Calculated properties

CuCdGe2O6 in R3 / r2SCAN+D3(BJ) / density of states within about 0.2 eV of the Fermi energy 0.357 states/eV per atom / spin polarisation of the electronic states near the Fermi level -100 % / highest spin moment of any atom 0.644 μ_B
HfWN2 in P-6m2, on the lattice of TiWN2 / PBE / density of states within about 0.2 eV of the Fermi energy 0.206 states/eV per atom / mean Fermi velocity ⟨vF⟩ 3.122 10⁵ m/s
OsBC in P-6m2 / PBE / density of states within about 0.2 eV of the Fermi energy 0.672 states/eV per atom / mean Fermi velocity ⟨vF⟩ 5.312 10⁵ m/s
AlCu in R-3m, +2.4% biaxial strain in the (10-10) plane / PBEsol / density of states within about 0.2 eV of the Fermi energy 0.330 states/eV per atom
TaSiC2 in Pmm2 / r2SCAN / density of states within about 0.2 eV of the Fermi energy 0.324 states/eV per atom
HfSnSe4, 2D sheet / r2SCAN / density of states within about 0.2 eV of the Fermi energy 0.148 states/eV per atom
fluorite-type CoSi2 in Fm-3m, +1.6% biaxial strain in the (110) plane, other dimensions held / PBE / density of states within about 0.2 eV of the Fermi energy 0.347 states/eV per atom / mean Fermi velocity ⟨vF⟩ 7.358 10⁵ m/s
MnCoPd2 in Pmmm, +1% uniaxial strain along [001] / PBE / density of states within about 0.2 eV of the Fermi energy 0.840 states/eV per atom / mean Fermi velocity ⟨vF⟩ 3.029 10⁵ m/s / spin polarisation of the electronic states near the Fermi level -63.44 % / highest spin moment of any atom 3.636 μ_B / strain energy per atom 0.910 meV/atom / longitudinal stress in uniaxial tension (+) or compression (−) 1.874 GPa
rock-salt ZrN / PBEsol / density of states within about 0.2 eV of the Fermi energy 0.324 states/eV per atom / mean Fermi velocity ⟨vF⟩ 10.42 10⁵ m/s / GH 165.1 GPa / aggregate Young's modulus Y (VRH) 411.8 GPa / C11 598.2 GPa / C12 108.2 GPa; vs measured: shear modulus 157 GPa (cubic rocksalt), Young's modulus 510 GPa (fcc), C11 471 GPa (295 K, neutron scattering), C12 88 GPa (295 K, neutron scattering)
Y2MoN2O2 in P-6m2 / RPBE / density of states within about 0.2 eV of the Fermi energy 0.219 states/eV per atom / highest spin moment of any atom 0.460 μ_B
WReS4 in P-6m2 / r2SCAN+rVV10 / density of states within about 0.2 eV of the Fermi energy 0.369 states/eV per atom / spin polarisation of the electronic states near the Fermi level 73.90 % / highest spin moment of any atom 0.838 μ_B
HfTi2WN4 in P3m1, at 4.5 GPa / LDA / density of states within about 0.2 eV of the Fermi energy 0.509 states/eV per atom
Ti2Mo2CN in I-4m2, at 12 GPa / RPBE / density of states within about 0.2 eV of the Fermi energy 0.784 states/eV per atom
MnCoPtNi in Pmmm, -2.25% biaxial strain in the (100) plane / PBE / density of states within about 0.2 eV of the Fermi energy 1.046 states/eV per atom / mean Fermi velocity ⟨vF⟩ 2.662 10⁵ m/s / spin polarisation of the electronic states near the Fermi level 31.26 % / highest spin moment of any atom 2.850 μ_B
CsCl-type RuSi in Pm-3m, -1.5% uniaxial strain along [001] / PBEsol (remark: doubtful) / density of states within about 0.2 eV of the Fermi energy 0.123 states/eV per atom
La2WS6 in R-3 / RPBE (remark: doubtful) / density of states within about 0.2 eV of the Fermi energy 0.117 states/eV per atom
Co2Ag2In3Al3 in Pm, -4.5% biaxial strain in the (001) plane, other dimensions held / vdW-DF-C09 (remark: doubtful) / density of states within about 0.2 eV of the Fermi energy 0.304 states/eV per atom / strain energy per atom 61.26 meV/atom
Cd2SSe in P4/mmm, at 6 GPa / PBE+D3 / density of states within about 0.2 eV of the Fermi energy 0.096 states/eV per atom
Sn2Ga2Te5 in P-3m1 / LDA (remark: doubtful) / density of states within about 0.2 eV of the Fermi energy 0.438 states/eV per atom
RuW7 in Im-3m, -1.6% uniaxial strain along [111] / PBE / density of states within about 0.2 eV of the Fermi energy 0.676 states/eV per atom
PtMoSi in P-62m, at 3 GPa / r2SCAN / density of states within about 0.2 eV of the Fermi energy 0.545 states/eV per atom
ThCr2Si2-type SrPd2Sb2 in I4/mmm, +1.5% biaxial strain in the (001) plane / rev-vdW-DF2 / density of states within about 0.2 eV of the Fermi energy 0.372 states/eV per atom
VSnAs2Cl2 in P2/m, at 2 GPa / rVV10 / density of states within about 0.2 eV of the Fermi energy 0.543 states/eV per atom / spin polarisation of the electronic states near the Fermi level 39.55 % / highest spin moment of any atom 0.761 μ_B
TiGeSi in C2/c, +1% uniaxial strain along [100] / PBE / density of states within about 0.2 eV of the Fermi energy 0.366 states/eV per atom / strain energy per atom 1.001 meV/atom / longitudinal stress in uniaxial tension (+) or compression (−) 2.311 GPa